First-principles data

lutetium cobalt carbide LuCoC2 (space group #38) by HSEsol → volume 11.0 Å³/atom
almandine (Fe3Al2Si3O12) by r2SCAN+U, Reuss's bound at 300 K → bulk modulus 170 GPa; vs experimental value: bulk modulus 175 GPa (almandine, 298 K, isothermal, Reuss, from equation of state)
hexagonal yttrium disilicide by SCAN → formation energy -0.51 eV/atom
galena (PbS) (space group Fm-3m) by LDA (remark: without LO-TO splitting) → highest zone-center phonon frequency 78 cm-1; vs experimental value: highest zone-centre phonon 65 cm⁻¹ (at 300 K)